Computed values

Within MACE-MPA-0 (machine-learned potential), Sr2CuO4 (strontium copper oxide) (space group I4/mmm) is found to have an average volume per atom of 13.6 A^3/atom.

Within rev-vdW-DF2, rock-salt MgSe (space group Fm-3m) is found to have an average volume per atom of 21.3 A^3/atom.

CoPtSi2 (cobalt platinum silicide) (space group Pmc21) was studied in MACE-MPA-0 (machine-learned potential), where its average volume per atom equals 13.4 A^3/atom.

Cu6In3AlGa2O12 (space group P-31m) was studied in DFT-PBE, where its average volume per atom equals 12.6 A^3/atom.

Within DFT-PBEsol, Na2SO4-V is found to have an average volume per atom of 12.7 A^3/atom. Experimentally, it has a volume of 12.67 Å³/atom (diffraction).

intermetallic Co4Pd3 (space group C2/m) was studied in PET-OMat-S (machine-learned potential), where its average volume per atom equals 13.0 A^3/atom.

Within MACE-MPA-0+D3(BJ) (machine-learned potential), Sn3ZnO4 (tin zinc oxide) (space group Amm2) is found to have an average volume per atom of 18.0 A^3/atom.

HfNbCrN3 (hafnium niobium chromium nitride) (space group P3m1) was studied in DFT-PBE, where its average volume per atom equals 10.6 A^3/atom.